Simulation summary

Compound, Space group, Case, observed, Theory, Remark, Result
TaNb2P3, Immm, -, -, MACE-MPA-0 (machine-learned potential), -, formation energy -0.55 eV per atom
LuTaO4 (lutetium tantalate), P21, -, -, PBE, -, theoretical band-gap energy 3.31 eV
Sr5Hg4Al, P4/mmm, -, -, SevenNet-l3i5 (machine-learned potential), -, bulk modulus 29 GPa
fluorite-type PtGa2, Fm-3m, -, -, PBEsol, -, "near-Fermi-level density of states (DOS, window half-width ≈ 0.2 eV) 0.377 states/eV per atom; Fermi-surface average of vF 10.63 10⁵ m/s; Voigt–Reuss–Hill shear modulus 22.96 GPa; aggregate Young's modulus Y (VRH) 65.06 GPa; elastic constant C11 151.9 GPa; elastic constant C12 119.9 GPa"
Sc2O3, R-3c, on the lattice of In2O3, unstrained Sc2O3 (Ia-3): band gap 6.0 eV (approximate), PBEsol, -, theoretical minimum direct energy gap 3.946 eV
zinc-blende aluminum antimonide, -, under biaxial strain of -1.5% in the (001) plane, "unstrained AlSb (cubic, F-43m): electronic permittivity 10.2", LDA, -, "lowest optical-branch frequency at the BZ center (negative for an imaginary mode) 320.3 cm^-1; orientationally averaged electronic relative permittivity εr,∞ 11.76"
ZnO, F-43m, +5.4% shear strain between [001] and [110], "ZnO (P63mc): highest zone-centre phonon 552 cm⁻¹ (the silent B1 mode, at 10 K, by inelastic neutron scattering, on a single crystal)", PBE+D4+U, without LO-TO splitting, highest Γ-point phonon frequency 394 cm^-1
TiWO4, I-4m2, -2.25% biaxial (001) strain at constant perpendicular cell length, -, r2SCAN, -, "near-Fermi-level density of states (DOS, window half-width ≈ 0.2 eV) 0.244 states/eV per atom; elastic strain energy 28.79 meV/atom; mean in-plane stress (negative in compression) -20.23 GPa"
TaWC2, P4/mmm, -, -, SCAN, -, "near-Fermi-level density of states (DOS, window half-width ≈ 0.2 eV) 0.381 states/eV per atom; Fermi-surface average of vF 8.723 10⁵ m/s"
NiO (nickel oxide), P42/mnm, -, -, r2SCAN, -, "near-Fermi-level density of states (DOS, window half-width ≈ 0.2 eV) 1.077 states/eV per atom"
Ce3Sn, Pm-3m, -, -, LDA, -, net spin moment 0.32 μ_B/atom
Pd3As, I-4, under biaxial strain of +1% in the (001) plane, -, PET-MAD-S 1.6 (machine-learned potential), -, elastic strain energy 0.977 meV/atom; mean in-plane stress (negative in compression) 1.011 GPa
CdHgAsI, R3m, under biaxial strain of -2% in the (0001) plane, -, PBE, -, elastic strain energy 7.605 meV/atom; mean in-plane stress (negative in compression) -1.692 GPa
MgCd2S3, P63mc, under biaxial strain of +2% in the (10-10) plane, -, HSE06@PBE, -, theoretical minimum direct energy gap 2.391 eV
Ce3TiO8, P4/mmm, -, -, PBE, -, a-axis length 3.753 Å; unit-cell edge length c 10.71 Å; density 6.563 g cm⁻³; mean nearest-neighbour (NN) spacing 2.286 Å
ordered Si2.5Ge0.5N4, Cc, +2% biaxial (001) strain at constant perpendicular cell length, -, HSE06@PBE, -, theoretical band-gap energy 5.34 eV